Calculated properties

With DFT (PBEsol), we obtain for MnCu14Ge (P4/mmm) a heat of formation of 0.03 eV per atom.

With PBEsol+D3(BJ), we obtain for tetragonal Ba4PBiS (I4mm) a calculated E_gap of 0.44 eV.

With optPBE-vdW, we obtain for monoclinic ordered Ge1.25Si1.75C (Pm) ([001] axis strained by +2%, remaining dimensions unchanged) a DOS near EF (about ±0.4 eV) of 0.083 states/eV per atom.

Calculations on tetragonal ordered CaMg0.5Hg0.5As2 (I-4m2) with MACE-MPA-0 (machine-learned potential) yield a heat of formation of -0.61 eV per atom.

With PET-MAD-S 1.6 (machine-learned potential), we obtain for orthorhombic ordered Ga0.75Al0.25P0.25Sb0.75 (Pmm2) a bulk modulus K of 56 GPa.

Calculations on Sn2H2Cl4 (P21/c) (+1% biaxial strain in the (001) plane) with r2SCAN+rVV10 yield an a-axis length of 7.609 Å, a cell parameter along the b axis of 6.243 Å, a c of 8.720 Å, a calculated density of 3.194 g/cm3, an average nearest-neighbor distance of 2.023 Å and a shortest Cl nearest-neighbour distance of 2.334 Å.

With DFT (PBEsol), we obtain for CrPt4AuP (P4/mmm) a S-wave velocity of the polycrystalline material of 1.910 km s⁻¹ and a Debye temperature ΘD from the average sound velocity of 259.4 K.

Calculations on monoclinic AgSn2Se3 (C2/m) (Immm configuration) with WC yield a calculated E_gap of 0.00 eV.

With PBEsol+D3(BJ), we obtain for monoclinic ordered Cd0.125Hg0.375Mg0.5S0.25Se0.75 (Cm) (ε_[010] = +1%, uniaxial) a conduction-band effective mass of 0.08 m0.

With DFT (PBEsol), we obtain for orthorhombic ordered Hf0.25Ti0.75Ge (Pmmm) a DOS near EF (about ±0.2 eV) of 0.539 states/eV per atom.

With DFT (PBEsol), we obtain for orthorhombic HfZr2Ni4Ge2Si2 (Immm) a bulk modulus K of 178 GPa.

With SCAN+rVV10, we obtain for monoclinic ordered Hf0.8Zr0.2S1.6Te0.4 (C2/m) (at 1.5 GPa) a DOS near EF (about ±0.4 eV) of 0.168 states/eV per atom.

With r2SCAN meta-GGA, we obtain for tetragonal Zr5Se4 (I4/m) (ε_[110] = +1%, uniaxial) a DOS near EF (about ±0.2 eV) of 0.624 states/eV per atom, a strain energy Es of 0.547 meV per atom and a uniaxial normal stress (compression negative) of 0.751 GPa.

Calculations on half-Heusler LuNiSb with r2SCAN meta-GGA yield a GH of 68.89 GPa, a Young's modulus (Voigt–Reuss–Hill average) of 169.8 GPa, an elastic stiffness c11 of 210.9 GPa, an elastic stiffness c12 of 53.31 GPa and an elastic stiffness c44 of 62.97 GPa.

Calculations on orthorhombic ordered Co2HfSi1.5Ge0.5 (Amm2) with DFT (PBEsol) yield a heat of formation of -0.75 eV per atom.

With DFT (PBEsol), we obtain for monoclinic Mg4Zr4Pd7Pt (Cm) a heat of formation of -0.69 eV per atom.

With DFT (PBEsol), we obtain for orthorhombic ordered Cd0.5Zn0.5CuO2 (Cmmm) a heat of formation of -0.77 eV per atom.

With r2SCAN meta-GGA, we obtain for monoclinic CoTiRhSe4 (Cm) a total magnetic moment per atom of 0.29 μ_B/atom.

With PET-OMat-S (machine-learned potential), we obtain for tetragonal HgSnSTe (I-4m2) (remark: without LO-TO splitting) a maximum zone-center phonon frequency (no LO-TO splitting) of 155 1/cm.

Calculations on trigonal Cs2NaMnH6 (P-3m1) (-1.5% equibiaxial strain in (0001)) with HSE06 hybrid DFT yield a total magnetic moment per atom of 0.20 μ_B/atom.

With r2SCAN meta-GGA, we obtain for tetragonal MgMnCu4Zn2 (P4/mmm) (-1.5% equibiaxial strain in (100)) a total magnetic moment per atom of 0.00 μ_B/atom.

With PET-OMAD-S (machine-learned potential), we obtain for La2Pd3CuGa4 (P-4m2) (-2.4% uniaxial strain along [100]) a cell volume per atom of 18.8 A^3/atom.

Calculations on orthorhombic PbO (Amm2) with GW (G0W0 from r2SCAN) yield a calculated Eg^dir of 2.659 eV. Experiment gives PbO (P4/nmm) a smallest direct gap of 2.84 eV (300 K, optical absorption).

With HSEsol, we obtain for rhombohedral CrAs2Se6 (R3) (+2.4% biaxial strain in (0001), no Poisson relaxation) a maximum local spin moment of 3.000 μB.